Calculated properties

Task: estimate the DFT-PBEsol result for Nb₁₂InSn₃ (Pmmm, No. 47).
Answer: formation energy per atom -0.16 eV atom⁻¹

Q: What does DFT (r2SCAN) give for CeNi₃In₆ (Pmmn, No. 59)?
A: The formation energy per atom is -0.35 eV atom⁻¹.

Task: estimate the hybrid DFT (HSE06) result for Ag₂GeO₃ (P2₁2₁2₁, No. 19).
Answer: formation energy per atom -0.89 eV atom⁻¹

Task: estimate the r2SCAN+rVV10 result for Y₅Ge₃ (P6₃/mcm, No. 193).
Answer: formation energy per atom -0.95 eV atom⁻¹
As measured, it has a formation enthalpy of -719 kJ/mol (give or take 0.052, at 298 K).

Task: estimate the HSEsol result for Sc23MoSe24S24 (P1).
Answer: formation energy per atom -1.65 eV atom⁻¹

Q: What does DFT (r2SCAN) give for Dy₃Ag₃As₄ (I4̄3d, No. 220)?
A: The formation energy per atom is -0.77 eV atom⁻¹.

Task: estimate the DFT (r2SCAN) result for Cu₄MnTe₄ (C2/m, No. 12).
Answer: formation energy per atom -0.16 eV atom⁻¹

Q: What does HSEsol give for Tb₂Ti₂O₇ (Fd3̄m, No. 227)?
A: The formation energy per atom is -3.60 eV atom⁻¹.

Task: estimate the optB86b-vdW result for KTlO (C2/m).
Answer: formation energy per atom -1.08 eV atom⁻¹

Task: estimate the r2SCAN+rVV10 result for Tl₅Nb₂S₄Br₉ (Immm, No. 71).
Answer: formation energy per atom -0.98 eV atom⁻¹

Q: What does r2SCAN+rVV10 give for Mg₆PdIn₃ (P4/mmm, No. 123)?
A: The formation energy per atom is -0.24 eV atom⁻¹.

Task: estimate the DFT (r2SCAN) result for Ca₇GeRu₁₆O₄₈ (P31m, No. 157).
Answer: formation energy per atom -1.58 eV atom⁻¹

Task: estimate the r2SCAN+rVV10 result for Na4FeO4 (P-1).
Answer: formation energy per atom -1.68 eV atom⁻¹

Task: estimate the r2SCAN+rVV10 result for CdAlAsSe (R3m).
Answer: formation energy per atom -0.43 eV atom⁻¹

Task: estimate the revTPSS result for FeCo₅ (P3̄m1, No. 164).
Answer: formation energy per atom 0.02 eV atom⁻¹

Task: estimate the DFT-PBEsol result for C14 Ti₂Ni₃Si.
Answer: formation energy per atom -0.67 eV atom⁻¹

Q: What does r2SCAN+U give for LaWO₄ (P2/c, No. 13)?
A: The formation energy per atom is -2.93 eV atom⁻¹.

Q: What does DFT (r2SCAN) give for Na₂PdO₂ (Immm, No. 71)?
A: The formation energy per atom is -1.25 eV atom⁻¹.

Q: What does hybrid DFT (HSE06) give for Na8Tl7Ni8InF48 (P312)?
A: The formation energy per atom is -2.34 eV atom⁻¹.

Q: What does DFT (r2SCAN) give for Ti₁₆PtSi₃₁ (C2, No. 5)?
A: The formation energy per atom is -0.51 eV atom⁻¹.

Task: estimate the r2SCAN+rVV10 result for Sc₄GaS₂ (Cmcm, No. 63).
Answer: formation energy per atom -1.48 eV atom⁻¹

Task: estimate the DFT (r2SCAN) result for CeCuIn (P-62m).
Answer: formation energy per atom -0.40 eV atom⁻¹

Task: estimate the r2SCAN+U result for ZnNiW2O8 (P2/c).
Answer: formation energy per atom -2.01 eV atom⁻¹

Task: estimate the r2SCAN+U result for YCrTeO₆ (P3̄1c, No. 163).
Answer: formation energy per atom -2.41 eV atom⁻¹

Task: estimate the hybrid DFT (HSE06) result for BaSnS₃ (P2₁2₁2₁, No. 19).
Answer: formation energy per atom -1.25 eV atom⁻¹

Q: What does HSE06+D3 give for Ag₂HgSnS₄ (Pmn2₁, No. 31)?
A: The formation energy per atom is -0.30 eV atom⁻¹.

Task: estimate the DFT (r2SCAN) result for Cs₈Cd₇In₈ReF₄₈ (Cm, No. 8).
Answer: formation energy per atom -2.72 eV atom⁻¹

Task: estimate the DFT (r2SCAN) result for Ti₄CrBi₂ (I4/mcm, No. 140).
Answer: formation energy per atom -0.23 eV atom⁻¹

Task: estimate the hybrid DFT (HSE06) result for La₃MgAlS₇ (P6₃, No. 173).
Answer: formation energy per atom -2.08 eV atom⁻¹

Q: What does DFT (r2SCAN) give for W₂Fe₃Si (P6₃/mmc, No. 194)?
A: The formation energy per atom is -0.15 eV atom⁻¹.

Task: estimate the DFT (r2SCAN) result for RbLiZn₂O₃ (P4₂/mnm, No. 136).
Answer: formation energy per atom -1.69 eV atom⁻¹

Task: estimate the r2SCAN+rVV10 result for K₂TeSe₂ (Cmc2₁, No. 36).
Answer: formation energy per atom -0.98 eV atom⁻¹